Calculated properties

Compound	Space group	Case	Theory	Remark	Result	experiment
Nb2GaC MAX phase	P63/mmc	+2.4% biaxial strain in the (11-20) plane	PET-MAD-S 1.6 (machine-learned potential)	-	average volume per atom 14.9 Å3/atom	-
Cu₂In₂TeS₃	C2	-	PET-OMAD-S (machine-learned potential)	-	ΔH_f -0.41 eV/atom	-
Ga₂B₃P₅	Imm2	-	DFT (PBEsol)	-	ΔH_f -0.26 eV/atom	-
Pb3ZnSe3Te	R3m	-	DFT-LDA	-	theoretical energy gap 0.42 eV	-
TaPtCu₄	F4̄3m	-	DFT (r2SCAN)	-	ΔH_f -0.20 eV/atom	-
Ca₃LaAl₈	P3m1	-	DFT (PBEsol)	without LO-TO splitting	highest Γ-point phonon frequency 326 cm^-1	-
Sc₂TiO	P6₃/mmc	-	PBEsol+DMFT	-	highest long-lived on-site d-electron moment in the paramagnetic (PM) phase 0.198 μB; max. d-shell μ_inst 1.679 μB; quasiparticle mass renormalisation 1.113	-
PdF4	Fdd2	+2.4% biaxial strain in the (001) plane, other dimensions held	DFT (PBEsol)	-	lowest optical-branch frequency at the BZ center (negative for an imaginary mode) 50.74 cm^-1	-
MgGa₂HfO₆	R3	-	MACE-MPA-0 (machine-learned potential)	-	Hill shear modulus 70.35 GPa; E_VRH 183.9 GPa; elastic stiffness constant C11 285.9 GPa; elastic stiffness constant C12 133.7 GPa; elastic stiffness constant C13 89.35 GPa; elastic stiffness constant C33 244.4 GPa	-
TaIrSi	F4̄3m	-	PET-MAD-S 1.6 (machine-learned potential)	-	longitudinal wave velocity of the polycrystalline aggregate 5.078 km/s; polycrystalline transverse sound velocity 2.665 km/s; Debye temperature from elastic constants 342.5 K	-
NbTi₂RuN₄	P3m1	-	DFT (PBEsol)	-	density of electronic states g(E) within roughly 0.2 eV on either side of the Fermi level 0.668 states/eV per atom; Hill shear modulus 162.0 GPa; E_VRH 413.4 GPa; elastic stiffness constant C11 478.8 GPa; elastic stiffness constant C12 208.3 GPa; elastic stiffness constant C13 179.1 GPa	-
ZrNbW₂N₂	Amm2	-	optPBE-vdW	-	average volume per atom 13.8 Å3/atom	-
lithium nitride	Pm3̄m	-	DFT (PBEsol)	-	average volume per atom 14.3 Å3/atom	Li3N (P6/mmm): volume 11.36 Å³/atom (diffraction)
W₂ZnO₄	Fd3̄m	(111) biaxial strain, ε = -2.25%	DFT (r2SCAN)	-	lowest optical-branch frequency at the BZ center (negative for an imaginary mode) -415.2 cm^-1	-
In₂GaAlAs₃P	Cm	(001) biaxial strain, ε = +2%	hybrid DFT (HSE06)	-	average volume per atom 25.5 Å3/atom	-
WSi	P4/nmm	-	DFT (PBEsol)	-	theoretical energy gap 0.00 eV	-